How well do first-principles methods describe YFe2B2 (I4/mmm)?

### Lattice constant a
| source | value | notes |
|---|---|---|
| expt. | 3.546 Å | - |
| PBE | 3.607 Å | calculated |

### Lattice constant c
| source | value | notes |
|---|---|---|
| expt. | 9.555 Å | - |
| PBE | 9.43 Å | calculated |